Computed values

Q: What does MACE-MPA-0 (machine-learned potential) give for InCu3O2 (R-3m) (at 15 GPa) (remark: doubtful: it relaxed to a cell whose proportions differ from the given one's by over 8%)?
A: The volume per atom is 13.3 Å³/atom.

Q: What does PBEsol give for Nb4Ni (#69) (remark: without LO-TO splitting)?
A: The highest-frequency Γ mode without LO–TO splitting is 248 1/cm.

Task: estimate the r²SCAN result for BaAgIBr2 (#12).
Answer: mean nearest-neighbour distance of I 2.886 Å and mean nearest-neighbour distance of Br 2.712 Å

Task: estimate the r2SCAN+D4 result for NOBrF4 (#108) (at a pressure of 3 GPa).
Answer: theoretical E_g (direct) 2.106 eV

Q: What does r2SCAN+D3(BJ) give for K3ZnF6 (#2) ((001) plane strained biaxially by +3%) (remark: doubtful: a missing or small moment may come from starting with too little spin, or none)?
A: The density of states within about 0.2 eV of the Fermi energy is 0.984 states/eV per atom.

Task: estimate the PET-OMAD-S (machine-learned potential) result for ScAlN2 (#164).
Answer: formation energy -1.67 eV atom⁻¹

Q: What does PET-MAD-S 1.6 (machine-learned potential) give for LiHg2TlSe2S2 (#5)?
A: The transverse elastic wave velocity in the polycrystal is 1.490 km s⁻¹ and the θ_D^el is 166.6 K.

Q: What does r²SCAN give for wurtzite GaP (P63mc) (-1.5% biaxial strain in the (10-10) plane)?
A: The volume per atom is 19.8 Å³/atom.
Experimentally, unstrained GaP (F-43m) has a volume of 20.24 Å³/atom (diffraction).

Q: What does v2-sregTM give for Ba2MgSeO6 (#225)?
A: The effective mass of electrons is 0.30 m0.

Q: What does N12 give for RbKAgP (#11)?
A: The B_0 is 21 GPa.

Q: What does LDA give for CdMg2S3 (I-4m2)?
A: The volume per atom is 22.4 Å³/atom.

Task: estimate the SevenNet-0 (machine-learned potential) result for Hf3FeRh2 (#123) (remark: doubtful: it relaxed to a cell whose proportions differ from the given one's by over 8%).
Answer: volume per atom 16.8 Å³/atom

Task: estimate the rev-vdW-DF2 result for GaBNAs (#187).
Answer: lowest ω_opt(Γ) (< 0 if imaginary) 29.72 1/cm

Task: estimate the HSE06 result for SrLaAgAl (F-43m).
Answer: formation energy -0.25 eV atom⁻¹

Task: estimate the PBEsol result for LiCdSBr (#156).
Answer: G_VRH 11.02 GPa, polycrystalline Young's modulus (Hill) 30.04 GPa, elastic stiffness coefficient c11 60.90 GPa, elastic stiffness coefficient c12 35.79 GPa and elastic stiffness coefficient c13 24.38 GPa

Task: estimate the PBEsol result for CaYAsS (R3m).
Answer: volume per atom 23.4 Å³/atom

Task: estimate the LDA result for K2AlH5 (P4/mmm).
Answer: volume per atom 14.1 Å³/atom

Task: estimate the SevenNet-l3i5 (machine-learned potential) result for BaLaCuS3 (#63).
Answer: B_0 49 GPa

Q: What does HSE06 give for Mo2IrSi3 (P4/mmm) (+3% biaxial strain in the (110) plane)?
A: The density of states within about 0.2 eV of the Fermi energy is 0.522 states/eV per atom, the strain-induced change in total energy is 19.46 meV/atom and the direction-averaged in-plane stress σ_ip (positive for tension) is 7.441 GPa.

Q: What does r²SCAN give for RhCu3 (#139)?
A: The phonon contribution to the basal-plane electrical resistivity at 300 K is 24.55 μΩ-cm, the phonon-limited electrical resistivity ρ_c at 300 K is 32.21 μΩ-cm, the EPC constant λ is 0.160 and the conduction-electron mean free path at 300 K is 9.918 nm.

Q: What does SevenNet-0+D3(BJ) (machine-learned potential) give for HgMg3Te2Se2 (#38)?
A: The volume per atom is 29.8 Å³/atom.

Task: estimate the HSE06+D3(BJ) result for Cu2MoBr6 (#148) ((0001) plane strained biaxially by +2.4%) (remark: doubtful).
Answer: theoretical VBM–CBM gap 0.43 eV

Q: What does LDA+SOC give for FePdPt2 (#123) (+1.5% strain applied along the [110] axis)?
A: The density of states within about 0.2 eV of the Fermi energy is 1.211 states/eV per atom, the max. atomic spin moment m_s is 3.069 μB and the maximum absolute m_orb over all atomic sites is 0.088 μB.

Q: What does PBEsol+SOC give for CaGd2InS (#123) (remark: not the ground state)?
A: The theoretical VBM–CBM gap is 0.00 eV.